Simulation summary

crystal; space group; system; functional; remark; result; experimental value
GaHf₂In₃Pd₆; Cmmm, No. 65; -; PBEsol; -; volume 17.0 Å³/atom; -
PtIrSr₂C₂; Pmmm, No. 47; -; r2SCAN+SOC; -; volume 19.9 Å³/atom; -
CuRuHf₂; Fm3̄m, No. 225; -; r2SCAN+D3(BJ)+SOC; -; volume 16.6 Å³/atom; -
OsGe; P213; -; HISS; -; calculated smallest direct gap 1.282 eV; -
AlSc₅N₆; P2/m, No. 10; -; r²SCAN; -; lowest optical phonon at the zone centre (negative if imaginary) 171.4 cm⁻¹; -
CdPb2SSe2; Cmc21; -; r²SCAN; -; energy of formation -0.67 eV/atom; -
Pt₂Ta; Cmcm, No. 63; -0.75% [100] uniaxial strain; MACE-MPA-0 (machine-learned potential); -; volume 16.4 Å³/atom; unstrained Pt2Ta (Cmcm): volume = 15.90 Å³/atom (diffraction)
Al₃Cu₂; P3̄m1, No. 164; -; r²SCAN; -; volume 14.5 Å³/atom; -
CaRuO3; Cmcm; -; PET-OMAD-S (machine-learned potential); -; "shear modulus (Hill average) 79.39 GPa; Young's modulus (Hill average) 206.0 GPa; Poisson's ratio (Hill average) 0.298; longitudinal speed of sound in a polycrystal 6.918 km/s; transverse speed of sound in a polycrystal 3.713 km/s; elastic Debye temperature 556.6 K"; Debye temperature = 607 K (polycrystal, calorimetric, low-temperature heat capacity)
Mg₃Sr₂O₅; Immm, No. 71; +1.6% [001] uniaxial strain; AK13; -; "mean electronic relative permittivity 3.200; long-wavelength refractive index (mean over directions) 1.789"; -
AlB3N3As; Cm; -; GFN1-xTB (tight binding); -; volume 10.5 Å³/atom; -
La₂Ag; P4/mmm, No. 123; -; MACE-MPA-0 (machine-learned potential); -; energy of formation -0.18 eV/atom; -
Co2ZrGe2; I4/mmm; -0.8% biaxial strain in the (110) plane; PBEsol; without LO-TO splitting; top optical phonon 345 cm-1; -
BiLaO₂I₂; P4mm, No. 99; -; HSE06; -; mean electron mass 0.27 m_e; -
Al₂CaC₂; P3̄m1, No. 164; -; PBEsol on HSE06 bands + SOC; -; "hole mobility at 300 K (in the basal plane) 93.98 cm²/(V s); hole mobility at 300 K (along c) 52.93 cm²/(V s); hole mobility at 300 K (in the strained plane, on average) 93.98 cm²/(V s); hole mobility at 300 K (normal to the strained plane) 52.93 cm²/(V s)"; -
ordered Sn₀.₃₇₅Si₀.₁₂₅Ge₀.₅; Cm, No. 8; -3% [001] uniaxial strain; PET-OMat-S (machine-learned potential); -; lowest optical phonon at the zone centre (negative if imaginary) 32.16 cm⁻¹; -